anti-Ruddlesden-Popper Ca4Sb2O, +1.6% biaxial strain in the (001) plane, other dimensions held | PBEsol (remark: doubtful) | low-frequency dielectric constant 29.1
GaScN2 in R-3m, rhombohedral, -1% biaxial strain in the (0001) plane | PBEsol | low-frequency dielectric constant 42.2
AlGaN2 in P3m1, trigonal, -0.75% uniaxial strain along [11-20] | LDA | low-frequency dielectric constant 9.1
MgO in Fm-3m, cubic, at 5 GPa | PBEsol | low-frequency dielectric constant 9.2; vs measured: MgO (cubic, Fm-3m) at ambient pressure: static permittivity 9.6
Ta2O5 in Pmmn | PBE | low-frequency dielectric constant 47.2; vs measured: Ta2O5 (phase not stated): static permittivity 25 (bulk material)
ilmenite SnMgO3 | r²SCAN | low-frequency dielectric constant 9.9; vs measured: SnMgO3 (phase not stated): static permittivity 33 (ceramic, 293 K, at 1 MHz)
SiGe3C4 in P-43m, cubic, +1% uniaxial strain along [001] | PBEsol | low-frequency dielectric constant 11.0
hexagonal CdTe | PBE (remark: doubtful) | low-frequency dielectric constant 12.5; vs measured: CdTe (zincblende, F-43m): static permittivity 10.2 (300 K)
3C-SiC in F-43m, at 10 GPa | PBE | low-frequency dielectric constant 10.1; vs measured: SiC (3C, F-43m) at ambient pressure: static permittivity 9.7 (298 K)
Mg2SSe in P3m1, trigonal, +2% uniaxial strain along [0001], other dimensions held | PBEsol | low-frequency dielectric constant 7.2
LuF3 in P-3m1, trigonal, +1.5% shear strain between [1-100] and [11-20] | PBEsol | low-frequency dielectric constant 10.7; vs measured: unstrained LuF3 (Pnma): static permittivity 9.629 (along b, 295 K, polarized infrared reflectance)
AlInO3 in P63/mmc, hexagonal, at 3 GPa | PBE | low-frequency dielectric constant 10.4